Simulation summary

| compound | space group | case | expt. | method | result |
|---|---|---|---|---|---|
| wurtzite-stannite Cu2MgSiSe4 (010) | - | - | - | the study of adsorption in HSE06+D4 (starting from r²SCAN's structures) | O adsorption energy (HSE06+D4) 0.92 eV; S adsorption energy (HSE06+D4) 0.86 eV; E_ads(O) − E_ads(S) (HSE06+D4) 0.055 eV |
| Ag8Cd4TiSi3Te8Se8 | C2, no. 5 | - | - | r2SCAN | high-frequency dielectric constant ε∞ (r2SCAN) 8.54 |
| yttrium silver aluminum oxide Y24AgAl7O48 | Cm, no. 8 | non-spin-polarized | - | r2SCAN | heat of formation -3.62 eV atom⁻¹ |
| Au6Hg5 intermetallic | P6_3/mcm, no. 193 | - | volume 19.54 Å³/atom (diffraction) | r2SCAN | volume 20.4 Å^3/atom |
| ScAsS | Pnma | (211) surface | - | r²SCAN+rVV10 | E_surf 0.84 J m-2 |
| rubidium hafnium fluoride RbHfF5 | Cmce, no. 64 | (100) slab | - | r2SCAN | ΔE_ads(CO) with the XC functional of this run -0.15 eV |
| wolfram | Pm-3n, no. 223 | dilute solid solution of aluminum | - | r2SCAN | ΔH_sol(Al on W site) 0.05 eV; solution energy of Al on the W site at saturation 0.38 eV; Al_W defect relaxation volume ΔV_rel -2.6 Å^3 |
| magnesium mercury nickel sulfide Mg4Hg11NiS16 | Fmm2, no. 42 | - | - | r²SCAN+rVV10 | net magnetization 0.00 μB per atom |
| Ca2CdSb2 | Pnma | - | - | G0W0 with spin-orbit coupling | computed Eg 1.13 eV |
| FeZn intermetallic | P4/mmm, no. 123 | (101) slab | - | r2SCAN | E_surf 1.74 J m-2 |
| Pd2MnIn intermetallic | Fm-3m, no. 225 | - | - | r2SCAN | crystal density 9.80 g/cm^3; energy relative to competing phases -4 meV atom⁻¹; cohesive energy (E_coh) 4.02 eV atom⁻¹; D(EF) 0.41 per eV per atom |
| dibismuth tritelluride | R-3m, no. 166 | Bi-site W | - | the study of a defect in HSE06 (with r²SCAN+rVV10's lattice and size correction) | donor ionisation energy EC − ED calculated with HSE06 0.68 eV; distance of the deepest charge transition level from the closer band edge, calculated with HSE06 0.18 eV |